Computed values

When SnO2 in Ibam is calculated with DFT-HSE06, the V/N is 17.0 Å³/atom. Experimentally, SnO2 (P42/mnm) has a volume of 11.92 Å³/atom (diffraction).
We ran DFT-r2SCAN on NaICl2 in P63/mmc and found that its V/N is 32.1 Å³/atom.
When YCu2Zn3 in P6/mmm is calculated with DFT-r2SCAN, the V/N is 15.6 Å³/atom.
We ran vdW-DF3-opt1 on Cs3InCl6 in R-3 and found that its V/N is 34.7 Å³/atom.
We ran HSE12 on Pd3Zn in Pm-3m (biaxial ε_∥ = -0.75%, (001) plane) and found that its V/N is 14.8 Å³/atom.
We ran DFT-PBEsol on YAuGa in P63/mmc and found that its V/N is 20.2 Å³/atom.
We ran PET-OMat-S (machine-learned potential) on Ba3STe2 in I4/mmm and found that its V/N is 41.0 Å³/atom.
When RbLiZrF6 in P312 is calculated with SCAN+rVV10, the V/N is 16.6 Å³/atom.
We ran SevenNet-l3i5 (machine-learned potential) on ScGa2AlN4 in Pmm2 and found that its V/N is 12.2 Å³/atom.
When Pt2SnPb in P-6m2 is calculated with HISS, the V/N is 20.8 Å³/atom.
When Rb2Ga2SiGe in P-6m2 (biaxial ε_∥ = +1%, (0001) plane) is calculated with DFT-PBEsol, the V/N is 29.4 Å³/atom.
We ran PBE0 on AgCd2InS4 in I-42m (P = 3 GPa) and found that its V/N is 24.0 Å³/atom.
We ran rSCAN on LaPd2Cd in R-3m and found that its V/N is 22.1 Å³/atom.
When SrEuPt2Ge6 in Amm2 is calculated with DFT-HSE06, the V/N is 20.4 Å³/atom.
When NaLiCoSnO4 in P2/m is calculated with DFT-HSE06, the V/N is 10.9 Å³/atom.
We ran DFT-r2SCAN on HfTe in P63mc and found that its V/N is 27.7 Å³/atom.
We ran DFT (LDA) on Ti2Pd3 in C2/m and found that its V/N is 14.5 Å³/atom. When Ti2Pd3 (Cmcm) is measured, the volume is 15.33 Å³/atom (diffraction).
When CsTiO6Cl in P312 is calculated with DFT-PBEsol, the V/N is 15.2 Å³/atom.
When ZrNbW2N4 in Pmm2 is calculated with DFT-PBEsol, the V/N is 10.4 Å³/atom.
When MgTlO6I in P312 is calculated with DFT-PBEsol, the V/N is 12.2 Å³/atom.
When SnTe in R-3m is calculated with r2SCAN+rVV10, the V/N is 33.6 Å³/atom. When SnTe (Fm-3m) is measured, the volume is 31.45 Å³/atom (diffraction).
When SOCl2 in P21/m (P = 4 GPa) is calculated with rVV10, the V/N is 19.4 Å³/atom.
We ran DFT-HSE06 on MgHfZnGa in Pmmm (+1.5% biaxial strain in the (010) plane) and found that its V/N is 18.0 Å³/atom.
We ran DFT-r2SCAN on Ni2Cu2Sn in I4mm and found that its V/N is 12.9 Å³/atom.
We ran SCAN+rVV10 on YGa2Cu3O6 in C2/m and found that its V/N is 12.1 Å³/atom.
When NiAlGe in F-43m (+1.6% uniaxial deformation along [110]) is calculated with DFT-HSE06, the V/N is 14.6 Å³/atom.
When SrSnO3 in R-3c is calculated with DFT-r2SCAN, the V/N is 13.3 Å³/atom. Experiment gives SrSnO3 (Pnma) a volume of 13.07 Å³/atom (diffraction).
We ran HSE12 on Ag2ZnSiO4 in Pc (-0.5% uniaxial deformation along [001]) and found that its V/N is 13.1 Å³/atom. When unstrained Ag2ZnSiO4 (Pc) is measured, the volume is 12.98 Å³/atom (diffraction).
When In2AlGaAs2Sb2 in Pm is calculated with GAM, the V/N is 31.0 Å³/atom.
When Rh2O3(II)-type Ga2O3 (biaxial ε_∥ = +1%, (010) plane) is calculated with DFT-PBEsol, the V/N is 9.6 Å³/atom. Measurements on unstrained Ga2O3 (C2/m) find a volume of 10.44 Å³/atom (273 K, diffraction).
We ran DFT-HSE06 on PtPdCo4 in F-43m (remark: doubtful: the run may have ended in a false, metastable or unconverged electronic or spin state) and found that its V/N is 13.1 Å³/atom.
We ran DFT-r2SCAN on GaAl2Sb3 in C2221 and found that its V/N is 29.3 Å³/atom.